Simulation summary

compound, symmetry, case, method, remark, result, observed
C4H8N2O4, C2/m, -, r2SCAN+D3(BJ), -, average volume per atom 9.1 Å^3/atom, volume 9.35 Å³/atom (diffraction)
Co6PtNi, No. 25, -, MACE-MPA-0 (machine-learned potential), -, E_f -0.01 eV atom⁻¹, -
In4NAs2Sb, No. 160, -3% [0001] uniaxial strain, DFT (PBEsol), -, average volume per atom 25.9 Å^3/atom, -
YBrClI, No. 2, -, DFT (r2SCAN), -, average volume per atom 32.7 Å^3/atom, -
Co8NiAg, P3m1, -, DFT (LDA), -, density of electronic states g(E) within roughly 0.2 eV on either side of the Fermi level 0.854 states/eV per atom; spin polarization near E_F -56.89 %; maximum site-projected spin moment 1.563 μ_B, -
AgTlCoCl4, No. 82, parallel magnetic moments, PBEsol+U, -, maximum site-projected spin moment 2.540 μ_B, -
BaAu2As2, No. 11, -, PET-OMat-S (machine-learned potential), -, G_Hill 22.68 GPa; Hill Young's modulus E_H 61.24 GPa; VRH Poisson's ratio 0.350; polycrystalline longitudinal elastic wave velocity v_l 3.217 km s⁻¹; transverse wave speed c_T in a polycrystalline solid 1.545 km s⁻¹; θ_D^el 179.8 K, -
GaNbO4, No. 12, "+1.5% [100] uniaxial strain, lateral dimensions fixed", hybrid DFT (HSE06), -, avg. NN distance r_NN 1.881 Å; shortest center-to-vertex distance in the O coordination polyhedron 1.786 Å; maximum distance from O to its first-shell neighbors 2.196 Å, -
B1 TlCl, -, "(110) biaxial strain, ε = +1%", DFT (PBEsol), -, calculated density 6.225 g/cc; avg. NN distance r_NN 3.164 Å; shortest center-to-vertex distance in the Tl coordination polyhedron 3.164 Å; maximum distance from Tl to its first-shell neighbors 3.197 Å; ε_⊥ (normal to the (110) plane) -1.083 %, "unstrained TlCl (NaCl structure, Fm-3m): density 6.37 g/cm³"
Hf3Nb3Pt2, Pmm2, -, DFT (PBEsol), -, lowest optical-branch frequency at the BZ center (negative for an imaginary mode) 87.33 1/cm, -
Ca4NiO6, No. 167, -, DFT (r2SCAN), -, G_Hill 72.49 GPa; Hill Young's modulus E_H 182.2 GPa; elastic modulus C11 210.3 GPa; elastic modulus C12 81.10 GPa; elastic modulus C13 69.47 GPa, -
Ni3AgSb2Bi, No. 8, -, MACE-MPA-0 (machine-learned potential), -, incompressibility 83 GPa, -
HfTaTeSSe2, No. 6, "(001) biaxial strain, ε = +2.4%", vdW-DF-cx, -, density of electronic states g(E) within roughly 0.4 eV on either side of the Fermi level 0.502 states/eV per atom, -
GeBi2Se2Te2, No. 166, -, PET-OMAD-S (machine-learned potential), doubtful: it relaxed to a cell whose proportions differ from the given one's by over 8%, G_Hill 10.29 GPa; Hill Young's modulus E_H 28.66 GPa; elastic modulus C11 52.88 GPa; elastic modulus C12 36.17 GPa; elastic modulus C13 41.28 GPa; elastic modulus C33 63.87 GPa, -
SeO3, No. 114, at 6 gigapascals, r2SCAN+D3(BJ), -, a-axis lattice constant 9.182 Å; lattice parameter c 4.615 Å; calculated density 4.335 g/cc; avg. NN distance r_NN 1.635 Å; shortest center-to-vertex distance in the Se coordination polyhedron 1.585 Å; maximum distance from Se to its first-shell neighbors 1.592 Å, "SeO3 (P-421c) at ambient pressure: a = 9.636, c = 5.28 Å (diffraction); SeO3 (tetragonal, P-421c) at ambient pressure: density 3.44 g/cm³ (298 K)"
CaIrGaSn, No. 36, at 1 gigapascals, hybrid DFT (HSE06), -, average volume per atom 20.4 Å^3/atom, -
PtCu3, Pm-3m, +1.5% uniaxial strain along [110], DFT (PBEsol), -, "density of electronic states g(E) within roughly 0.2 eV on either side of the Fermi level 0.467 states/eV per atom; energy difference ΔE with respect to the unstrained lattice 1.266 meV per atom; σ (uniaxial, tension positive) 2.277 GPa", -
GdTiO3, No. 194, -, DFT (r2SCAN), -, density of electronic states g(E) within roughly 0.2 eV on either side of the Fermi level 0.528 states/eV per atom; spin polarization near E_F 42.77 %; maximum site-projected spin moment 6.738 μ_B, -
Pb5HgO6, No. 12, -, DFT (r2SCAN), -, "calculated density 10.39 g/cc; a-axis lattice constant 6.451 Å; lattice parameter c 6.510 Å; ⟨d_NN⟩ (Pb site, 6-fold coordination) 2.650 Å", -
C5N4, No. 161, "(11-20) biaxial strain, ε = +3%", HSE12, -, calculated minimum direct band gap 8.217 eV; median energy of optical transitions 10.83 eV, -
NaRuFeP2, No. 22, F222 configuration, PBEsol+DMFT, -, maximum long-time d-shell magnetic moment in the paramagnetic phase 0.313 μ_B; largest instantaneous d-shell magnetic moment 1.715 μ_B; mass enhancement m*/m 1.302, -
HfIrAu, No. 63, -, r2SCAN+rVV10, -, average volume per atom 17.5 Å^3/atom, -
Hf3TaS2Te5Se, Pm, -1.5% biaxial strain in the (010) plane, rVV10, -, "density of electronic states g(E) within roughly 0.4 eV on either side of the Fermi level 0.409 states/eV per atom; energy difference ΔE with respect to the unstrained lattice 2.812 meV per atom; average in-plane normal stress (+ tensile, − compressive) -1.092 GPa", -
CaAs, No. 189, -1% [0001] uniaxial strain, DFT (PBEsol), -, "density of electronic states g(E) within roughly 0.4 eV on either side of the Fermi level 0.136 states/eV per atom; energy difference ΔE with respect to the unstrained lattice 0.694 meV per atom; σ (uniaxial, tension positive) -0.928 GPa", -